tetragonal FePdCu2 (P4mm)
functional: r2SCAN
remark: without LO-TO splitting
top optical phonon: 255 cm⁻¹

hexagonal SrNiCuSi (P63mc)
functional: PET-OMat-S (machine-learned potential)
remark: without LO-TO splitting
top optical phonon: 339 cm⁻¹

hexagonal InFeO3 (P63/mmc), at 12 GPa
functional: HSE12s
remark: not the ground state; without LO-TO splitting
top optical phonon: 749 cm⁻¹

trigonal Se (P3121), +1.5% shear strain between [11-20] and [0001]
functional: rev-vdW-DF2
remark: without LO-TO splitting
top optical phonon: 198 cm⁻¹
experiment: unstrained Se (P3221): highest zone-centre phonon 237 cm⁻¹ (Raman-active A1 mode)

monoclinic CdZn3Hg2S5Se (Cm)
functional: HSE06
remark: without LO-TO splitting
top optical phonon: 316 cm⁻¹

tetragonal Rb3AuI2 (I4/mmm)
functional: r2SCAN+D3(BJ)
remark: without LO-TO splitting
top optical phonon: 91 cm⁻¹

CrB-type VB, -1.2% biaxial strain in the (100) plane
functional: r2SCAN
remark: without LO-TO splitting
top optical phonon: 822 cm⁻¹

tetragonal Ag2CdSiSe4 (I-42m)
functional: B3LYP+SOC
remark: without LO-TO splitting
top optical phonon: 392 cm⁻¹

SrCaBeP2 (Cmc21)
functional: PET-MAD-S 1.6 (machine-learned potential)
remark: without LO-TO splitting
top optical phonon: 449 cm⁻¹

Sr4ZnCdBi4 (Cm), +3.6% biaxial strain in the (001) plane
functional: r2SCAN
remark: without LO-TO splitting
top optical phonon: 152 cm⁻¹

SnGe5N8 (F-43m)
functional: r2SCAN
remark: without LO-TO splitting
top optical phonon: 912 cm⁻¹

monoclinic Sc4TiVNi6 (C2/m), at 15 GPa
functional: HSE06
remark: without LO-TO splitting
top optical phonon: 317 cm⁻¹